Formula & Space group & System & Functional & Result & lab value \\
\hline
GeTaTi₂ & Fm3̄m & - & r²SCAN & density 9.050 g/cm³; average nearest-neighbor distance 2.751 Å; cell length a 6.353 Å; average distance from the Ge site to its 8 nearest neighbors 2.751 Å & - \\
K2UO4 & I4/mmm & - & PBEsol & atomic volume 17.5 Å3/atom & volume = 17.62 Å³/atom (diffraction) \\
Mg2TaIn & P4/mmm & on the lattice of Mg2HfIn & LDA & average DOS within approximately ±0.2 eV of the Fermi level 0.446 states/eV per atom; avg. Fermi velocity vF 4.646 10⁵ m/s & - \\
2H-AgAlO₂ & - & -0.75% isotropic strain within the (112̄0) plane & GAM & wavenumber of the lowest-lying optical phonon at the Brillouin zone centre (negative if imaginary) 45.57 cm-1; average ε∞ 5.234; n∞ (orientational average) 2.288 & - \\
stannite Ag₂CdSe₄Sn & - & - & HSE06 & computed Eg^dir 0.744 eV & - \\
Al₃AsInN₃ & Pm & - & rMS-RPBEl & average DOS within approximately ±0.2 eV of the Fermi level 0.067 states/eV per atom & - \\
AlTa₂W & P4/mmm & - & PBEsol & average DOS within approximately ±0.2 eV of the Fermi level 0.541 states/eV per atom; avg. Fermi velocity vF 3.792 10⁵ m/s; G_VRH 91.41 GPa; Hill-averaged Young's modulus 239.1 GPa; stiffness matrix element C11 291.0 GPa; stiffness matrix element C12 179.0 GPa & - \\
AgAuBa₂O₄ & C2/m & [100]–[001] shear strain: +3.38% & HSE06 & wavenumber of the lowest-lying optical phonon at the Brillouin zone centre (negative if imaginary) 45.73 cm-1 & - \\